DFT results

compound	symmetry	case	functional	bulk modulus [GPa]	experimental value
AgO₄I	I-42m, tetragonal	-	vdW-DF-C09	49	-
zinc-blende MgO	-	on the lattice of ZnO	r²SCAN	128	unstrained MgO (Fm-3m): bulk modulus 167 GPa (room temperature or extrapolated to static limit)
ZrMoCN	P3m1	-	MACE-MPA-0 (machine-learned potential)	235	-
GaAl₃Se₆	R-3, rhombohedral	-	SevenNet-l3i5 (machine-learned potential)	51	-
Ti₂MoCo	P2/m, monoclinic	-	EAM (force field)	130	-
Co₁₅Al₄	P4/mmm, tetragonal	-	SevenNet-l3i5 (machine-learned potential)	158	-
TaCu2Al	P4mm	-	PBE	150	-
VCoNiSi₃	R3m, rhombohedral	-	PET-OMat-S (machine-learned potential)	160	-
Sn₂CdZnO₄	P4/mmm, tetragonal	-	MACE-MPA-0 (machine-learned potential)	103	-
Pt₃Ir₅Si₈	Cm, monoclinic	-	PET-OMat-S (machine-learned potential)	197	-
RuCo₇	Cmm2, orthorhombic	-	PET-OMat-S (machine-learned potential)	155	-
Sb4SeTe5	C2/m	-	PBE+D3(BJ)	39	-
W₂Mo₂S₇Se	Cm, monoclinic	-	PET-OMat-S+D3(BJ) (machine-learned potential)	58	-
Fe	Fm-3m, cubic	-	PET-OMat-S (machine-learned potential)	107	Fe (Im-3m): bulk modulus 160 GPa (approximate value)
hcp Ag	-	started as hcp	GFN1-xTB (tight binding)	113	Ag (Fm-3m): bulk modulus 105 GPa
HfNbC2	P4/mmm	-	r²SCAN	278	-
InGaAlP3	P3m1	-	GFN1-xTB (tight binding)	71	-
InGaAsSb	P3m1, trigonal	-	PBE	46	-
La₂BiAlO₆	R-3, rhombohedral	-	SevenNet-l3i5 (machine-learned potential)	111	-
Pb4CdSe5	I4/mmm	-	GFN1-xTB (tight binding)	75	-
CeS	Fm-3m	on the lattice of LaS	MACE-MPA-0 (machine-learned potential)	49	unstrained CeS (Fm-3m): bulk modulus 82 GPa (static compression)
BaGaGeH	P3m1, trigonal	on the lattice of SrGaGeH	PBEsol	73	-
open-framework Si (Si24)	Cmcm	-	MACE-MPA-0 (machine-learned potential)	73	bulk modulus 91 GPa (powder, synchrotron X-ray diffraction in a diamond anvil cell)
TlGaPAs	P3m1, trigonal	-	PET-OMat-S (machine-learned potential)	51	-